We ran PBEsol+DMFT on Pd4CuGa (space group C2/m) and found that its largest persistent d-electron local moment in the paramagnet is 0.006 μ_B, its largest instantaneous d-shell moment m_inst is 0.659 μ_B and its ratio of the quasiparticle effective mass to the band mass is 1.029.
When SbB7P6As2 (space group P3m1) is calculated with MACE-MPA-0 (machine-learned potential), the volume is 14.1 Å³/atom.
When PbHfSe3 (space group Amm2) is calculated with DFT-LDA, the 589 nm reflectivity is 48.03 %, the 589 nm refractive index is 4.140, the extinction coefficient at 589 nm is 2.333, the 193 nm refractive index is 1.458 and the extinction coefficient at 193 nm is 1.697.
When KVSe2 (space group P6_3/mmc) is calculated with SG4 (remark: doubtful), the static k value is 16.6.
In the lab, SrAu2In2 (Pnma) shows a volume of 24.10 Å³/atom (273 K, diffraction). When SrAu2In2 (space group P4/nmm) is calculated with MACE-MPA-0 (machine-learned potential), the volume is 26.1 Å³/atom.
When Lu4AlSiNO8 (space group P2_1/c) is calculated with MACE-MPA-0 (machine-learned potential), the formation energy is -3.38 eV atom⁻¹.
We ran PET-OMat-S (machine-learned potential) on CsYMnCl6 (space group P-31c) and found that its S-wave velocity of the polycrystalline material is 1.501 km/s and its ΘD (elastic) is 153.0 K.
We ran HSEsol on BaAl2Hf2O8 (space group P-3) (on the lattice of BaAl2Ti2O8) and found that its electron band mass is 0.49 m_0.
We ran r²SCAN on GdZn2Ge2 (space group I4/mmm) (remark: doubtful: it includes the strain energy of another functional's geometry) and found that its formation energy is -0.39 eV atom⁻¹.
We ran HSE on FePtAl (space group P6_3/mmc) (remark: doubtful: it includes the strain energy of another functional's geometry) and found that its formation energy is -0.75 eV atom⁻¹.
We ran HSE06+D3 on Nb2Re2S7Te (space group Pm) (+1.5% uniaxial strain along [010]) and found that its a-axis lattice constant is 5.508 Å, its cell parameter along the b axis is 3.251 Å, its cell parameter along the c axis is 12.85 Å, its ρ_calc is 6.569 g/cm³, its average distance from each atom to its closest neighbor is 2.407 Å and its distance from rhenium to the closest atom in its first coordination shell is 2.368 Å.
We ran r²SCAN on Y2SnTe4 (space group Cm) (at 0.5 GPa) and found that its electron band mass is 0.37 m_0.
When Ge6SSe4Te (space group Cm) is calculated with PET-OMAD-S (machine-learned potential) (remark: without LO-TO splitting), the top zone-centre optical mode is 231 cm-1.
In the lab, Ti3O (P-31c) shows a volume of 13.72 Å³/atom (diffraction). We ran GGA-PBEsol on Ti3O (space group R32) and found that its volume is 13.2 Å³/atom.
When ordered PuAs0.75P0.25 (space group Pm-3m) is calculated with r²SCAN, the total magnetic moment per atom is 2.50 μB per atom.
We ran DFT-LDA on Co3Al2Si (space group P-3m1) and found that its N(E) within ~0.2 eV of EF is 0.700 states/eV per atom, its spin polarization P close to the Fermi level is 17.13 % and its maximum local spin moment is 0.265 μ_B.